DFT results

GGA-PBEsol predicts that Au2 Hg1 Sn1 Te4 (space group I4̄2m) (remark: without LO-TO splitting) has a highest Γ-point phonon frequency of 169 cm-1.

r²SCAN predicts that Nb2Pd (space group I4/mcm) has a lattice parameter a of 6.373 Å, a c lattice constant of 5.152 Å, a D_calc of 9.276 g/cm³ and an average nearest-neighbor distance of 2.665 Å.

CAM-B3LYP predicts that Mg1 O3 Zn2 (space group P3m1) has a calculated band gap of 6.13 eV. In experiments on Mg1 O3 Zn2 (alloy, P63mc), the band gap is 3.99 eV (film, optical transmission).

HSE06+BSE predicts that Sc2LuAlO6 (space group R-3) (remark: doubtful) has a binding energy E_bind of the lowest momentum-direct exciton of 0.883 eV, an energy of the first bright exciton of 5.530 eV and a refractive index n at 589 nm with electron-hole interaction of 2.079.

BEEF-vdW gives Al4 Cd1 P4 Se1 (space group R3m) a V/N of 22.3 Å^3/atom.

r²SCAN gives CaZn4S5 (space group I-4m2) a V/N of 21.5 Å^3/atom.

PET-OMat-S (machine-learned potential) predicts that Ni3In (space group I4/mmm) (remark: without LO-TO splitting) has a highest Γ-point phonon frequency of 251 cm-1.

SG4 predicts that cubic perovskite BaMoO3 (space group Pm-3m) (-1% uniaxial strain along [111]) has a density of states within about 0.2 eV of the Fermi energy of 0.363 states/eV per atom, an energy difference ΔE with respect to the unstrained lattice of 0.988 meV/atom and a stress along the uniaxial loading direction (positive for tension) of -2.306 GPa.

r²SCAN gives Cd3 Hg1 S2 Se2 (space group R3m) (under biaxial strain of +3% in the (101̄0) plane) (remark: without LO-TO splitting) a highest Γ-point phonon frequency of 272 cm-1.

GGA-PBEsol gives Cu1 Si2 Zr1 (space group P4/nmm) (keeping the ZrCuGe₂ lattice) (remark: without LO-TO splitting) a highest Γ-point phonon frequency of 329 cm-1.

LDA gives AlB2-type MgB2 (space group P6/mmm) (+4.5% shear strain between [1-100] and [11-20]) a density of states within about 0.2 eV of the Fermi energy of 0.227 states/eV per atom, an average Fermi velocity of 8.464 10⁵ m/s, an energy difference ΔE with respect to the unstrained lattice of 10.89 meV/atom and a shear stress component of 8.444 GPa.

PET-OMAD-S (machine-learned potential) gives Ba2 Cu1 Ga2 Zn1 (space group P6̄m2) (remark: without LO-TO splitting) a highest Γ-point phonon frequency of 194 cm-1.

r²SCAN0 predicts that Ga1 K1 Te2 (space group I4̄2d) has a calculated band gap of 3.12 eV.

r²SCAN+rVV10 gives Cl4 In1 Mo1 O1 (space group C2) a ⟨dNN⟩ (In site, 8-fold coordination) of 3.268 Å.

HSE predicts that F6 Hg1 Pb1 (space group R3̄) (remark: without LO-TO splitting) has a highest Γ-point phonon frequency of 553 cm-1.

LAK gives CsCl-type cobalt monosilicide (space group Pm3̄m) (remark: doubtful: it includes the strain energy of another functional's geometry) an E − E(P213) of 89.67 meV/atom.